[HSE06+D3(BJ)] CS14 in R-3m, at 3 GPa: volume = 21 Å^3/atom [experiment: CS14 (R-3m) at ambient pressure: volume = 25.30 Å³/atom (diffraction)]
[HSE06 hybrid DFT] orthorhombic Sr4In2Zn6Sn3Ge5 in Fmm2: volume = 23 Å^3/atom